Calculated properties

Crystal & Space group & Case & expt. & Theory & Density of states within about 0.2 eV of the Fermi level [states/eV per atom] & Mean Fermi velocity [10⁵ m/s] & Spin polarisation near the Fermi level [%] & Largest spin moment on one atom [μB] \\
\hline
tetragonal Co-Pt compound CoPt & P4/nmm & fixed RuPt cell & CoPt (P4/mmm): ordered moment 1.7 μB (for Co, on a powder) & DFT-LDA & 1.125 & 3.514 & -53.36 & 1.803 \\